{"formula": "S", "sg": "Pnnm, No. 58", "observed": "volume 26.05 Å³/atom (diffraction)", "xc": "PET-OMAD-S+D3(BJ) (machine-learned potential)", "average volume per atom [Å3/atom]": 22.5}